DFT results

crystal & symmetry & case & measured & theory & remark & result \\
\hline
cubic ZrO2 & Fm-3m & at 3 GPa & ZrO2 (monoclinic, P21/c) at ambient pressure: smallest direct gap 5.3 eV (electron energy loss spectroscopy) & hybrid DFT (HSE06) & - & calculated lowest direct bandgap 5.418 eV \\
monoclinic Ni2TaHf2Si3 & Cm, #8 & -1.6% biaxial strain in the (001) plane & - & DFT-PBEsol & - & cell parameter a 9.430 angstrom; b lattice parameter 3.718 angstrom; unit-cell parameter c 12.89 angstrom; D_calc 10.87 g/cm³; average nearest-neighbour interatomic distance 2.395 angstrom; distance from tantalum to the closest atom in its first coordination shell 2.618 angstrom \\
Ti2AlN3 & C2/m & - & - & DFT-PBE & - & density of electronic states g(E) within roughly 0.4 eV on either side of the Fermi level 0.278 states/eV per atom; shear modulus (VRH average) 183.0 GPa; Young's modulus (Voigt–Reuss–Hill average) 445.4 GPa; Poisson's ratio (Voigt–Reuss–Hill average) 0.217; longitudinal wave velocity of the polycrystalline aggregate 10.16 km/s; vt (polycrystal) 6.106 km/s \\
tetragonal Co6TaTi & P4/mmm, #123 & +1.5% biaxial strain in the (100) plane & - & DFT-PBE & - & density of electronic states g(E) within roughly 0.2 eV on either side of the Fermi level 1.093 states/eV per atom; electron spin polarization in an energy window around EF -66.95 %; largest atomic spin magnetic moment 1.085 μ_B; strain energy Es 3.527 meV atom⁻¹; average in-plane normal stress (+ tensile, − compressive) 3.513 GPa \\
orthorhombic BeSiCO & Amm2, #38 & - & - & MACE-MPA-0 (machine-learned potential) & - & maximum zone-centre phonon frequency ω_max of the modelled cell 845.9 1/cm; total energy with respect to the I212121-ordered phase -18.99 meV atom⁻¹ \\
ordered In0.5Ga0.5S & - & atomically thin sheet, on the lattice of InGaSe2 & - & PBEsol+SOC & doubtful & electron affinity χ 4.97 eV \\
Sr2AlNbO6 & P4/mmm & -3% biaxial strain in the (100) plane, other dimensions held & - & DFT (LDA) & doubtful & mh* (harmonic average over directions) 1.186 m0 \\
orthorhombic WNbGeSi3 & Amm2, #38 & +1.2% biaxial strain in the (100) plane & - & DFT-PBE & - & density of electronic states g(E) within roughly 0.2 eV on either side of the Fermi level 0.270 states/eV per atom; strain energy Es 6.064 meV atom⁻¹; average in-plane normal stress (+ tensile, − compressive) 5.322 GPa \\